Computed values

Q: What does DFT (PBEsol) give for rhombohedral Ag3NaSb4Se7S in R3m, rhombohedral?
A: The volume is 23.0 Å³ per atom.

Q: What does DFT (PBE) give for orthorhombic VScSi4 in F222, orthorhombic?
A: The volume is 14.6 Å³ per atom.

Q: What does DFT (PBEsol) give for monoclinic NbVC2 in C2/m, monoclinic?
A: The volume is 9.9 Å³ per atom.

Q: What does r2SCAN meta-GGA give for tetragonal GaBiLa2Br3 in P4/mmm, tetragonal?
A: The volume is 34.0 Å³ per atom.

Q: What does PBEsol+D3 give for rhombohedral ordered In0.5Al0.5N in R3m, rhombohedral?
A: The volume is 12.9 Å³ per atom.

In experiments on Nb (Im-3m), the volume is 17.98 Å³/atom (diffraction).
Task: estimate the DFT (PBE) result for Nb.
Answer: volume 18.2 Å³ per atom

Task: estimate the DFT (PBE) result for Ca2Be4As3P in Cm.
Answer: volume 17.3 Å³ per atom

Q: What does MACE-MPA-0 (machine-learned potential) give for Hf2GeSi3 in C2?
A: The volume is 16.5 Å³ per atom.